Experimentally, ThSn3 (Pm-3m) has a volume of 26.31 Å³/atom (diffraction).
Task: estimate the r2SCAN+rVV10 result for AuCu3-type ThSn3 (Pm-3m).
Answer: atomic volume 26 Å³/atom

Task: estimate the r2SCAN result for the (1 0 3) facet of MnMoTa4 (P4/mmm) (spin-paired calculation).
Answer: work function 4.7 eV